DFT results

BiHgBaRb (space group F-43m), neutral barium-on-rubidium antisite defect, 32-site supercell | HSE06 hybrid DFT | calculated largest eigenvalue gap in the neighborhood of the Fermi level 0.846 eV | calculated gap between the highest occupied and lowest unoccupied levels 0.000 eV
MnCO3 (space group P2/c), Sn substituting for C, 1 in 6 | HISS (remark: not the ground state) | calculated largest eigenvalue gap in the neighborhood of the Fermi level 4.439 eV | calculated gap between the highest occupied and lowest unoccupied levels 4.439 eV | cell spin magnetic moment 30 μ_B | highest spin magnetic moment among all atomic sites 4.446 μ_B
Ba2V2O7 (space group C2/m), Pb substituting for Ba, 1 in 6 | B3LYP | calculated largest eigenvalue gap in the neighborhood of the Fermi level 4.500 eV | calculated gap between the highest occupied and lowest unoccupied levels 4.500 eV [experimental value: undoped Ba2V2O7 (P-1): band gap = 3.09 eV (powder, UV-visible absorption edge)]
MoN2 (molybdenum dinitride) (space group P-6m2), selenium substituting for nitrogen, substituted fraction x = 1/36 | vdW-DF2 | calculated largest eigenvalue gap in the neighborhood of the Fermi level 0.784 eV | calculated gap between the highest occupied and lowest unoccupied levels 0.000 eV
zinc aluminate spinel (space group Fd-3m) | DD-PBE0 | calculated largest eigenvalue gap in the neighborhood of the Fermi level 7.356 eV | calculated gap between the highest occupied and lowest unoccupied levels 7.356 eV
Ga6TeSe5 (space group P3m1), neutral vacant selenium site (site 3 of 5), 36-site supercell | B3PW91 | calculated largest eigenvalue gap in the neighborhood of the Fermi level 1.173 eV | calculated gap between the highest occupied and lowest unoccupied levels 1.173 eV
MgCd4Zn3S8 (space group P3m1), As substituting for S (site 5 of 8), 1 in 24 | r2SCAN meta-GGA (remark: doubtful: the moment doesn't fit the electron count, so bands are partly filled on this k-mesh) | calculated largest eigenvalue gap in the neighborhood of the Fermi level 1.023 eV | calculated gap between the highest occupied and lowest unoccupied levels 0.000 eV
Ca2Ta2O7 (space group Fd-3m), Au substituting for Ta, 1 in 8 | HSE06 hybrid DFT | calculated largest eigenvalue gap in the neighborhood of the Fermi level 1.611 eV | calculated gap between the highest occupied and lowest unoccupied levels 1.299 eV